{"compound": "Ir₅Ni₄", "space_group": "I4/mmm", "method": "OFR2", "density of states within about 0.2 eV of the Fermi level [states/eV per atom]": 1.416, "spin polarisation near the Fermi level [%]": -4.85, "largest spin moment on one atom [μB]": 0.509}
{"compound": "Ga₂Al₄AsSb₅", "space_group": "Pmm2", "method": "DFT (r2SCAN)", "energy of formation [eV/atom]": -0.3}
{"compound": "Sc₂TaC₂", "space_group": "C2/c", "method": "PET-MAD-S 1.6 (machine-learned potential)", "shear modulus (Hill average) [GPa]": 102.3, "Young's modulus (Hill average) [GPa]": 239.4, "Poisson's ratio (Hill average)": 0.170, "longitudinal speed of sound in a polycrystal [km/s]": 6.212, "transverse speed of sound in a polycrystal [km/s]": 3.916, "elastic Debye temperature [K]": 524.0}
{"compound": "barium tetragermanate (BaGe₄O₉)", "space_group": "P321", "system": "+1.6% biaxial strain in the (11-20) plane, other dimensions held", "method": "DFT (PBEsol)", "remark": "without LO-TO splitting", "top optical phonon [cm-1]": 859}
{"compound": "Ag₂HgPbS₂Te₂", "space_group": "C2", "method": "DFT (r2SCAN)", "shortest distance from Pb to its first shell of neighbours [Å]": 2.587, "longest distance from Pb to its first shell of neighbours [Å]": 2.897}
{"compound": "NiAgAl₄", "space_group": "P4/mmm", "method": "SevenNet-l3i5 (machine-learned potential)", "remark": "without LO-TO splitting", "top optical phonon [cm-1]": 330}
{"compound": "nickel tantalate (NiTa₂O₆)", "space_group": "Cmmm", "method": "DFT (r2SCAN)", "remark": "not the ground state", "largest spin moment on one atom [μB]": 1.670, "experiment": "NiTa2O6 (tri-rutile, P42/mnm): ordered moment = 1.93 μB (for Ni, 2 K, neutron powder diffraction)"}
{"compound": "C₁₀H₂₄P₂O₄", "space_group": "C2/m", "system": "+2% uniaxial strain along [001], other dimensions held", "method": "RS-DDH", "computed band gap [eV]": 6.9}
{"compound": "InNiSb", "space_group": "F4̄3m", "method": "DFT-LDA", "volume [Å³/atom]": 19}
{"compound": "C₃H₁₂GaN", "space_group": "R3m", "method": "DFT-LDA", "hole mass (harmonic mean over directions) [m_e]": 1.479}
{"compound": "silicon carbide (SiC)", "space_group": "P3m1", "method": "mBJ", "hole mass (harmonic mean over directions) [m_e]": 0.575, "median energy of the optical transitions [eV]": 8.423, "experiment": "SiC (4H, P63mc): hole mass = 1 m_e (density-of-states)"}
{"compound": "SiGe5N8", "space_group": "Pm", "system": "+3.6% shear strain between [001] and [010]", "method": "DFT-LDA", "remark": "doubtful", "hole mass (harmonic mean over directions) [m_e]": 6.604}